Computed values

When CaMnNiO4 in Pmmn is calculated with r2SCAN, the net spin moment is 0.00 μB per atom. We ran PBE on FeMnAsCl in P3m1 (at a pressure of 4 GPa) and found that its net spin moment is 1.25 μB per atom. We ran LDA on NiCoFe2 in Cm (at a pressure of 10 GPa) and found that its net spin moment is 1.77 μB per atom. When NiPtFeMn in Pmmm ([100] axis strained uniaxially by -1.5%) is calculated with TPSS, the net spin moment is 1.85 μB per atom. When CoBC in P-6m2 is calculated with WC, the net spin moment is 0.54 μB per atom. We ran r2SCAN on BiFeBr in Pmn2_1 and found that its net spin moment is 0.78 μB per atom. We ran PBEsol+U on Cu2SiO4 in I-42m (remark: not the ground state) and found that its net spin moment is 0.29 μB per atom. When wolframite-type nickel tungsten oxide ([001] axis strained uniaxially by +0.75%) is calculated with PBEsol, the net spin moment is 0.33 μB per atom. When EuTiO3 in Pm-3m (at 6 GPa) is calculated with PBEsol, the net spin moment is 1.36 μB per atom. Measurements on EuTiO3 (perovskite, slightly tetragonal at low temperature, I4/mcm) at ambient pressure find a saturation moment per atom of 1.346 μB (powder, SQUID magnetometry). We ran PBE+U on spinel magnesium ferrite and found that its net spin moment is 0.00 μB per atom. Measurements on it find a saturation moment per atom of 0.157 μB (spinel, extrapolated to 0 K). We ran PBE+U on cubic perovskite VCaO3 (at a pressure of 12 GPa) (remark: doubtful) and found that its net spin moment is 0.20 μB per atom. We ran PBEsol on NiCo3Ir2 in C2/m (uniaxial strain ∥ [001]: +2.4%, transverse dimensions constant) and found that its net spin moment is 0.96 μB per atom.